formula, space group, method, highest mode slope [cm-1/GPa], highest mode Gruneisen parameter, least Gruneisen parameter of modes from 50 cm-1, bulk modulus [GPa], experiment
Ag₃Sb, #59, DFT-r2SCAN, 4.5, 2.80, 2.3, 83, -
SrMoSiO5, C2/c, r²SCAN+U, 3.5, 0.50, -2.6, 129, -
HfTeO₅, #15, DFT-r2SCAN, 7.1, 1.66, -9.7, 209, -
MgB₂C₂, #58, DFT-r2SCAN, 4.9, 0.52, 0.13, 123, -
CuCo₂F₆, #136, r²SCAN+U, 7.0, 1.59, -13.4, 120, -
ScSe₃, #63, r²SCAN+rVV10, 4.5, 0.99, 0.72, 51, -
MgHg₂CdTe₄, #121, r²SCAN+rVV10, 10.4, 1.75, -1.4, 42, -
TiP-type ZrAs, P63/mmc, DFT-r2SCAN, 3.2, 1.55, 1.4, 126, -
SrIn₃, #194, DFT-r2SCAN, 5.9, 1.20, -0.4, 28, -
wurtz-stannite Cu₂ZnSiS₄, -, DFT-r2SCAN, 6.4, 1.08, -0.8, 87, -
Sr3Ru2O7, I4/mmm, DFT-r2SCAN, 5.2, 1.34, 0.55, 157, -
SrB₄O₇, #31, DFT-r2SCAN, 4.1, 0.49, 0.45, 160, -
OsTe2, Pa-3, DFT-r2SCAN, 2.2, 1.50, 0.8, 139, -
Ag₂HgSiS₄, #121, DFT-r2SCAN, 8.9, 1.11, 0.0, 63, -
Ta₃W, #123, DFT-r2SCAN, 1.5, 1.82, 1.1, 227, -
GdBiO3, R-3, DFT-r2SCAN, 1.4, 0.16, 0.05, 66, -
L-LiTa₃O₈, -, DFT-r2SCAN, 2.9, 0.37, -0.3, 120, -
orthorhombic SmMnO₃, -, r²SCAN+U, 4.0, 1.03, -0.99, 159, "bulk modulus 149 GPa (orthorhombic perovskite, 300 K, synchrotron powder XRD in diamond anvil cell)"
BaZnP₂O₇, #2, DFT-r2SCAN, 3.8, 0.17, 0.0, 55, -
MgZnO2, Pmc21, DFT-r2SCAN, 5.0, 1.21, -1.1, 136, -
MnCo₂, #164, DFT-r2SCAN, 3.1, 1.85, 1.68, 161, -
PtIn₆Ge₂O₉, #225, DFT-r2SCAN, 5.8, 1.06, 0.6, 140, -
rhodonite (MnSiO₃), -, r²SCAN+U, 1.6, 0.15, -0.6, 101, MnSiO3 (clinopyroxene P21/c): bulk modulus 102 GPa
orthorhombic ZnSiN2, Pna21, DFT-r2SCAN, 4.4, 0.99, 0.3, 214, -
ZnIn2Se2S2, C2, r²SCAN+rVV10, 6.6, 0.84, -0.2, 40, -
La₃FeInS₇, #173, DFT-r2SCAN, 6.8, 1.05, -0.2, 55, -
BaYb₂NiO₅, #71, r²SCAN+U, 8.3, 1.57, 0.63, 149, -
scheelite LuVO₄, -, DFT-r2SCAN, 3.3, 0.64, -0.42, 165, "LuVO4 (I41/amd): bulk modulus 147 GPa (powder, high-pressure X-ray diffraction in methanol-ethanol)"
ordered GaSb₀.₇₅As₀.₂₅, #215, r²SCAN+rVV10, 5.4, 1.34, -1.6, 59, -
CuZn₂AlS₄, #121, DFT-r2SCAN, 7.1, 1.35, -0.1, 83, -
In₆MoO₁₂, #148, DFT-r2SCAN, 4.5, 0.98, 0.38, 172, -
AgZn₂InTe₄, #121, r²SCAN+rVV10, 5.6, 1.50, -0.8, 49, -